1. Ti4Mn2Al in R-3m, no. 166: r²SCAN mass per unit volume 4.84 g/cm^3, energy relative to the most stable decomposition products 75 meV/atom, E_coh 4.28 eV atom⁻¹, DOS at EF 0.85 per eV per atom
2. CuSiO3 in Pbcm, no. 57: r²SCAN+U mean atomic volume 11.7 Å3/atom [expt.: CuSiO3 (R-3): volume 15.50 Å³/atom (diffraction)]
3. InTiF4 in Pnma, no. 62: r²SCAN+U E_form -3.07 eV atom⁻¹
4. NiFe2TaO6 in P1, no. 1: r²SCAN+U largest local moment 3.90 Bohr magnetons, net magnetization 0.76 T, energy by which FM order is favored over the best competing order -33 meV per magnetic atom
5. Lu3GaO6 in Ia-3, no. 206: r²SCAN+U E_form -3.42 eV atom⁻¹
6. rock-salt LaTe: SCAN calculated electronic band gap 0.00 eV [expt.: band gap 0 eV (NaCl type, a metal, no gap)]
7. In2Se3 in Cc, no spin: r²SCAN+rVV10 calculated smallest direct gap 1.00 eV [expt.: In2Se3 (phase not stated): smallest direct gap 1.42 eV (direct)]
8. Au2TiSi in Pnma, no. 62: r²SCAN largest local moment 0.74 Bohr magnetons, net magnetization 0.00 T, spin polarization ratio at the Fermi energy (absolute value) 0.00 %, energy by which FM order is favored over the best competing order -21 meV per magnetic atom
9. FeRe2N3 in P4/mmm, no spin: r²SCAN E_form 0.12 eV atom⁻¹
10. NiRuTaO6 in Pmmm: r²SCAN+U mean atomic volume 10.9 Å3/atom
11. Nd2AlMoO6 in P2_1/c, no. 14, (111)-oriented surface: r²SCAN (remark: 4f levels left out) ionisation energy 3.91 eV
12. Fe2(O2)(P2O7) in C2/c, no. 15: r²SCAN+U magnetization M 0.00 μB per atom
13. TiMoBe4 in P6_3/mmc, no. 194: GGA-PBEsol mean atomic volume 10.4 Å3/atom
14. MgIn2SiN4 in Pc, no. 7: r²SCAN E_form -0.71 eV atom⁻¹
15. ZnSnN2 in Pmc2_1, no. 26: r²SCAN shear modulus G 71 GPa, Young modulus 184 GPa
16. GeSb4S4 in P-3m1, no. 164: r²SCAN+rVV10 mass per unit volume 4.97 g/cm^3, energy relative to the most stable decomposition products 100 meV/atom, E_coh 3.21 eV atom⁻¹, DOS at EF 0.05 per eV per atom